Zr2Hf2CN3 (P-6m2), N_C⁰ defect, pure-element reservoirs, 32-atom supercell
functional: PET-OMAD-S (machine-learned potential)
formation energy: -2.40 eV

IrRu2 (001) (C2/m), 6.2 Å slab
functional: PET-OMAD-S (machine-learned potential)
specific surface energy: 3.30 J/m^2

Al6Co5Ru (P4/mmm), O_i⁰ defect, 24-site supercell
functional: r²SCAN+rVV10
near-Fermi-level density of states (DOS, window half-width ≈ 0.4 eV): 0.349 states/eV per atom

In2Ga3As5 (R3m), (11-20) surface, 6.2 Å film
functional: optB88-vdW
ionization energy: 4.98 eV

MgGeP2 (I-42d), (110) surface, 6.2 Å film
functional: DFT-PBEsol
computed direct band gap: 0.521 eV
experimental value: bulk MgGeP2 (sphalerite, F-43m): band gap = 2.0 eV

MgO (Fm-3m), (110) surface, 22.5 Å film
functional: DFT-PBEsol
ionization energy: 4.75 eV
experimental value: MgO (Fm-3m): ionisation energy = 6.7 eV (MIES)

Pd2Ga (Pnma), (001) surface, 15.6 Å film
functional: r²SCAN+rVV10
electron work function: 4.61 eV

PdNiSi2 (Pmn21)
functional: r²SCAN+rVV10
near-Fermi-level density of states (DOS, window half-width ≈ 0.2 eV): 0.282 states/eV per atom

CoFe3 (100) (Pmma), 7.9 Å slab
functional: DFT-PBEsol
remark: doubtful
spin polarization near EF: -32.51 %

Au3PS3 (R3c)
functional: DFT-PBEsol
average ε∞: 10.51
n_avg (long-wavelength limit, mean over directions): 3.242

Bi5SbSeTe8, freestanding sheet
functional: r²SCAN+D4
CBM depth below vacuum: 4.36 eV

MoWTe4 (C2/m), freestanding sheet, layer count 3
functional: PET-OMat-S+D3(BJ) (machine-learned potential)
cleavage energy Ecl: 0.61 J/m^2

BNbO4 (I4_1/amd), Vac_B⁰ defect, 36-site supercell
functional: DFT (r2SCAN)
remark: doubtful: the moment doesn't fit the electron count, so bands are partly filled on this k-mesh
cell spin magnetic moment: 2.893 μ_B
highest spin moment of any atom: 0.499 μ_B

beta-quartz GeO2
functional: SevenNet-l3i5 (machine-learned potential)
volume per atom: 16.8 Å³ per atom
experimental value: GeO2 (P42/mnm): volume = 9.22 Å³/atom (diffraction)

WP2 (010) (Cmc2_1), 5.5 Å slab
functional: SevenNet-l3i5 (machine-learned potential)
specific surface energy: 0.61 J/m^2

Ge3Sn2SiN8 (C2)
functional: DFT-PBEsol
G_VRH: 75.49 GPa
Hill Young's modulus EH: 195.3 GPa
maximum phonon frequency at Γ (simulation cell): 842.1 cm^-1
ΔE_mix vs. C2 Ge3Si3N8 and C2 Ge3Sn3N8: 1.448 meV/atom